When CdCuOS (#129) (-0.75% isotropic strain within the (100) plane) is calculated with HSE06, the lowest q = 0 optical phonon frequency ν_opt (minus sign if imaginary) is -125.0 cm⁻¹.

When rhombohedral La₂MnNiO₆ is calculated with WC, the magnetic moment per atom is 0.50 μ_B/atom. Measurements on La2MnNiO6 (B-site ordered monoclinic double perovskite, P21/c) find a saturation moment per atom of 0.425 μB (ceramic, 10 K, SQUID-VSM magnetometry).

When ordered Cd₀.₆Hg₀.₄Te (#160) is calculated with PBEsol (remark: without LO-TO splitting), the highest optical phonon frequency at Γ is 154 cm⁻¹.

When ScInAlN₃ (#156) (uniaxial strain ∥ [11̄00]: -2.25%) is calculated with WC, the computed band gap is 1.51 eV.

When Ti₆PdPt (#200) (+2.25% isotropic strain within the (110) plane) is calculated with EAM (force field), the lowest q = 0 optical phonon frequency ν_opt (minus sign if imaginary) is 59.65 cm⁻¹.

We ran PBEsol on Mg₆ZnO₇ (#139) (+2.4% isotropic strain within the (110) plane) and found that its energy difference ΔE with respect to the unstrained lattice is 9.477 meV/atom and its half-trace of the in-plane stress tensor (compression negative) is 6.634 GPa.

We ran SG4 on wurtzite AlAs (#186) (uniaxial strain ∥ [0001]: -2.4%) and found that its energy difference ΔE with respect to the unstrained lattice is 5.387 meV/atom and its axial stress under uniaxial loading (tensile positive) is -3.122 GPa.

When AuPt₂ (#164) is calculated with r2SCAN, the ρ is 20.31 g cm⁻³, the mean nearest-neighbour distance is 2.806 Å, the a is 2.806 Å, the c lattice constant is 7.039 Å and the Au-site bond length averaged over the 12 nearest neighbours is 2.840 Å.